Compound & Space group & Case & experiment & Theory & Atomic volume [A^3/atom] \\
\hline
CuPt-ordered InP$_{0.5}$As$_{0.5}$ & - & - & - & optB88-vdW & 27.9 \\
Bi2O2Te & I4/mmm & -0.8% biaxial strain in the (110) plane & - & DFT (r2SCAN) & 20.1 \\
CHfV$_{2}$ & No. 65 & - & - & MACE-MPA-0 (machine-learned potential) & 13.9 \\
post-perovskite calcium metastannate & - & - & CaSnO3 (Pm-3m): volume 10.97 Å³/atom (diffraction) & PET-OMat-S+D3(BJ) (machine-learned potential) & 12.4 \\
FeIn & No. 123 & - & - & DFT-PBEsol & 15.4 \\
BaCaSe$_{4}$Sr$_{2}$ & No. 10 & - & - & PET-MAD-S 1.6+D3(BJ) (machine-learned potential) & 30.6 \\
ordered Hf$_{0.5}$Zr$_{0.5}$Mo$_{2}$ & No. 216 & - & - & DFT (LDA) & 17.4 \\
CuPtScZn & No. 216 & - & - & DFT (r2SCAN) & 15.3 \\
Al$_{3}$Ir$_{2}$ & No. 139 & - & - & BEEF-vdW & 14.2 \\
Zr2PdSi2 & C2/m & - & - & DFT (r2SCAN) & 17.0 \\
LaYSeP & R3m & - & - & PET-MAD-S 1.6 (machine-learned potential) & 25.8 \\
BaCdPt$_{4}$ & No. 216 & -2% (001) biaxial strain & - & DFT (r2SCAN) & 19.2 \\
Al$_{4}$GeLa$_{2}$SiZn$_{2}$ & No. 38 & - & - & HISS & 19.6 \\
NaSeTeY & No. 24 & -1.6% (001) biaxial strain & - & DFT (r2SCAN) & 34.7 \\
Ca$_{2}$EuIn$_{3}$La$_{3}$Zn$_{3}$ & No. 44 & - & - & DFT-PBEsol & 27.0 \\
beta-trisilicon tetranitride & - & -2% uniaxial deformation along [0001] & unstrained Si3N4 (P63/m): volume 10.39 Å³/atom (150 K, diffraction) & SG4 & 10.3 \\